First-principles data

[HSE06 hybrid DFT] HfTiLi₂ (P4mm), lattice parameters set to HfTiAg₂ values: theoretical band gap = 0.0 eV
[TASK] CsRbZnSe (F4̄3m): mean electron effective mass = 0.43 electron masses
[DFT (PBEsol)] Hf2TaRu (P4/mmm): density of states within about 0.2 eV of the Fermi level = 0.887 states/eV per atom, mean Fermi velocity = 4.433 10⁵ m/s, shear modulus (Hill average) = 80.54 GPa, Young's modulus (Hill average) = 209.4 GPa, elastic constant C11 = 298.8 GPa, elastic constant C12 = 113.3 GPa
[SevenNet-l3i5 (machine-learned potential)] PtAu₅ (Cmmm), -2.4% equibiaxial strain in (100): lowest optical phonon at the zone centre (negative if imaginary) = 46.03 cm⁻¹
[PET-OMat-S (machine-learned potential)] SrIn3 (R-3m) (remark: doubtful: it relaxed to a cell whose proportions differ from the given one's by over 8%; without LO-TO splitting): highest zone-center phonon frequency = 125 cm⁻¹
[PET-OMat-S (machine-learned potential)] LaOs₂Al₂B (P4/mmm): shear modulus (Hill average) = 97.86 GPa, Young's modulus (Hill average) = 239.3 GPa, elastic constant C11 = 363.2 GPa, elastic constant C12 = 76.38 GPa, elastic constant C13 = 52.05 GPa, elastic constant C33 = 239.1 GPa
[DFT-LDA] Rb₂SiP₂ (Ibam): theoretical band gap = 1.0 eV
[HSE06 hybrid DFT] SnSi₃ (Pmmn): theoretical smallest direct gap = 0.993 eV
[rVV10] NiPSe₃ (C2/m), +2.4% equibiaxial strain in (001) (remark: not the ground state; without LO-TO splitting): highest zone-center phonon frequency = 436 cm⁻¹
[DFT (PBEsol)] SrAgRhH₆ (F4̄3m), lattice parameters set to CaAgRhH₆ values: static dielectric constant = 10
[PET-OMAD-S+D3(BJ) (machine-learned potential)] MgZn2Se3 (P31m): shear modulus (Hill average) = 19.97 GPa, Young's modulus (Hill average) = 53.98 GPa, elastic constant C11 = 89.06 GPa, elastic constant C12 = 50.40 GPa, elastic constant C13 = 40.28 GPa, elastic constant C33 = 104.1 GPa
[PBEsol+DMFT] MnPt3O6 (Cmmm) (remark: not the ground state): largest lasting moment of a d shell in the paramagnet = 4.855 μB, largest instantaneous moment of a d shell = 4.870 μB
[vdW-DF-cx] CdCrF6 (R-3), on the lattice of ZnCrF6: density of states within about 0.2 eV of the Fermi level = 0.803 states/eV per atom, spin polarisation near the Fermi level = 100 %, largest spin moment on one atom = 1.812 μB
[HSE06 hybrid DFT] WGa (Cmcm): theoretical band gap = 0.0 eV
[MACE-MPA-0 (machine-learned potential)] TiCr₂ (Fd3̄m): volume = 14 Å³ per atom [experiment: TiCr2 (P63/mmc): volume = 14.05 Å³/atom (diffraction)]
[MACE-MPA-0 (machine-learned potential)] Al₅Y (P4/mmm): volume = 19 Å³ per atom